DFT results

r2SCANh run on half-Heusler TiPtSn (F-43m, No. 216) finished: average volume per atom = 19.6 Å^3/atom [experiment: volume = 19.48 Å³/atom (diffraction)]
r2SCAN run on Zr15SnO32 (P1) finished: average volume per atom = 11.8 Å^3/atom
r2SCAN+rVV10 run on potassium hexacyanoplatinate(IV) (P-31m, No. 162) finished: average volume per atom = 20.7 Å^3/atom [experiment: volume = 21.02 Å³/atom (296 K, diffraction)]
r2SCANh run on ordered In0.0625Al1.9375GeS (P2, No. 3) finished: average volume per atom = 21.9 Å^3/atom
r2SCAN+rVV10 run on La4Ge3 (I-43d, No. 220) finished: average volume per atom = 29.2 Å^3/atom
r2SCAN run on Ti3NbC2 (R-3m, No. 166) finished: average volume per atom = 13.4 Å^3/atom
r2SCAN+rVV10 run on cuprite (cuprous oxide) finished: average volume per atom = 12.6 Å^3/atom [experiment: volume = 12.96 Å³/atom (diffraction)]
r2SCAN+rVV10 run on InCrO3 (Pnma, No. 62) finished: average volume per atom = 10.4 Å^3/atom
r2SCAN run on Ti2InN (P63/mmc) finished: average volume per atom = 14.3 Å^3/atom
r2SCAN+rVV10 run on CuCd2GaSe4 (I-42m, No. 121) finished: average volume per atom = 24.8 Å^3/atom
r2SCAN+rVV10 run on cadmium silicon phosphide chalcopyrite finished: average volume per atom = 21.1 Å^3/atom
r2SCAN run on CuGa8(BF4)7F4 (P1, No. 1) finished: average volume per atom = 15.1 Å^3/atom